First-principles data

| crystal | symmetry | system | method | remark | result | experiment |
|---|---|---|---|---|---|---|
| 4H-germanium | P6_3/mmc | - | TPSS | - | R at 589 nm 49.34 %; refractive index at 589 nm 4.823; extinction coefficient at 589 nm 2.042; refractive index at 193 nm 0.796; extinction coefficient at 193 nm 2.545 | Ge (diamond, Fd-3m): refractive index 4 (300 K) |
| Cs2ScAlC4O12 | P-1 | - | rMS-RPBEl | doubtful | hole eff. mass (directional harmonic avg.) 4.535 m0 | - |
| Ga2B2N3As | R3m | - | DFT-HSE06 | - | calculated minimum direct energy gap 0.570 eV | - |
| NaRhF6 | R-3 | - | DFT-r2SCAN | - | length of lattice vector c 14.66 Å; mean NN distance 1.921 Å; shortest Na–neighbor distance in the first coordination shell 2.266 Å; distance from Na to its farthest first-shell neighbor 2.266 Å | a = 5.24, c = 14.62 Å (powder XRD) |
| ZrVSb | I4/mmm | - | PET-MAD-S 1.6 (machine-learned potential) | - | formation enthalpy -0.51 eV atom⁻¹ | - |
| Al5N2As3 | R3m | - | DFT-r2SCAN | - | DOS near E_F (about ±0.2 eV) 0.042 states/eV per atom | - |
| Ni5Cu | P-6m2 | biaxially strained by -1.5% in the (0001) plane | DFT (LDA) | - | DOS near E_F (about ±0.2 eV) 1.566 states/eV per atom; spin polarisation of the electronic states near the Fermi level -73.35 %; largest local magnetic moment (spin contribution) 0.605 μ_B; spin-orbit-induced magnetic anisotropy energy (positive for an easy axis) -0.046 meV/atom; K_u -0.746 MJ/m³; orbital magnetic moment of the most magnetic element 0.039 μ_B | - |
| Pt4NiCu3 | P4/mmm | uniaxial [100] strain of +1.5% | DFT-HSE06 | - | net magnetization 0.21 μ_B/atom | - |
| InFe5S8 | C2/m | - | MACE-MPA-0 (machine-learned potential) | - | formation enthalpy -0.37 eV atom⁻¹ | - |
| FeZn2Al6 | P-62m | - | PET-OMat-S (machine-learned potential) | - | bulk modulus K 84 GPa | - |
| Sn3Ge3STe5 | Cm | - | DFT-PBEsol | - | lattice parameter a 22.10 Å; length of lattice vector b 4.239 Å; length of lattice vector c 7.458 Å; volumetric mass density 6.269 g/cm3; mean NN distance 2.826 Å; lattice angle β of the conventional cell 109.4 deg | - |
| Sr2Ga2Bi | Cmmm | - | DFT-PBEsol | - | mean atomic volume 28.4 A^3/atom | - |
| BaMgAu2Zn | C2 | - | DFT-r2SCAN | - | DOS near E_F (about ±0.4 eV) 0.445 states/eV per atom; E − E(I-4m2 ordering) 4.715 meV/atom | - |
| Cd3Zn3S2Te4 | P3m1 | - | DFT-PBEsol | - | mean atomic volume 27.9 A^3/atom | - |
| Cs2Ca2PAs | P4mm | - | AM05 | - | mean atomic volume 35.3 A^3/atom | - |
| Co10CuPd | Cm | - | MS-B86bl | - | net magnetization 1.47 μ_B/atom | - |
| Ti2InN | P6_3/mmc | biaxially strained by -0.8% in the (10-10) plane | DFT-r2SCAN | - | lattice parameter a 3.080 Å; length of lattice vector c 13.93 Å; volumetric mass density 6.565 g/cm3; mean NN distance 2.306 Å; shortest Ti–neighbor distance in the first coordination shell 2.090 Å; distance from Ti to its farthest first-shell neighbor 2.102 Å | unstrained Ti2InN (hexagonal, P63/mmc): a = 3.07, c = 13.97 Å, density 6.54 g/cm³ (X-ray density) |
| Sn3Zn2Te5 | R-3m | - | r²SCAN+rVV10 | - | DOS near E_F (about ±0.2 eV) 0.144 states/eV per atom | - |
| TaMo2 | Fd-3m | - | DFT-PBEsol | - | Poisson's ratio (Voigt–Reuss–Hill average) 0.395; v_L (polycrystal) 5.124 km s⁻¹; S-wave velocity of the polycrystalline material 2.139 km s⁻¹; elastic Debye temperature θ_D 282.2 K | - |
| Sr2CdSb2 | Cmc21 | - | DFT-r2SCAN | - | bulk modulus K 34 GPa | - |
| CS14 | R-3m | P = 6 GPa | HSE06+D3(BJ) | - | calculated band gap 3.02 eV | - |
| Ag2CuAlS4 | I-4 | - | DFT-r2SCAN | - | volumetric mass density 4.401 g/cm3; mean NN distance 2.316 Å; lattice parameter a 5.562 Å; length of lattice vector c 10.60 Å; mean distance d_avg of the 4 nearest atoms from the S site 2.377 Å | - |
| Ru4AgRh3Co6 | Pm | - | DFT-PBEsol | - | DOS near E_F (about ±0.4 eV) 1.254 states/eV per atom; spin polarisation of the electronic states near the Fermi level -26.30 %; largest local magnetic moment (spin contribution) 1.868 μ_B | - |
| Zr3Rh | Pm-3n | at the lattice parameters of Nb3Rh | DFT-r2SCAN | - | bulk modulus K 227 GPa | - |
| YZrPt2 | P4/mmm | - | DFT-PBEsol | - | C13 111.3 GPa; C33 179.8 GPa; C44 34.59 GPa; Poisson's ratio (Voigt–Reuss–Hill average) 0.378; v_L (polycrystal) 3.903 km s⁻¹; S-wave velocity of the polycrystalline material 1.730 km s⁻¹ | - |
| Co3Pt4Cu5 | P3m1 | - | rVV10 | - | net magnetization 0.47 μ_B/atom | - |
| LaInCu2Te4 | P2/m | - | DFT-r2SCAN | - | volumetric mass density 6.214 g/cm3; mean NN distance 2.707 Å; lattice parameter a 7.147 Å; length of lattice vector b 4.394 Å; length of lattice vector c 7.624 Å; lattice angle β of the conventional cell 95.96 deg | - |
| Ta6FeAlGa | P-6 | uniaxial [0001] strain of +0.5% | PBEsol+DMFT | - | maximum dynamically screened moment of a d shell in the paramagnetic state 0.143 μ_B; max. d-shell μ_inst 1.726 μ_B; mass enhancement factor 1.050 | - |
| C6Cl4S6Os2 | C2/m | P = 2 GPa | r²SCAN+rVV10 | - | calculated minimum direct energy gap 2.115 eV | - |
| Ti2MoSn | P42/mmc | - | r²SCAN+rVV10 | - | mean atomic volume 17.0 A^3/atom | - |
| Zn3Se2Te | I-4m2 | uniaxial [100] strain of +2% | DFT-PBEsol | - | effective mass of electrons 0.08 m0 | - |
| C2H6ISb | Pbca | - | DD-PBE0+SOC | - | calculated band gap 4.17 eV | - |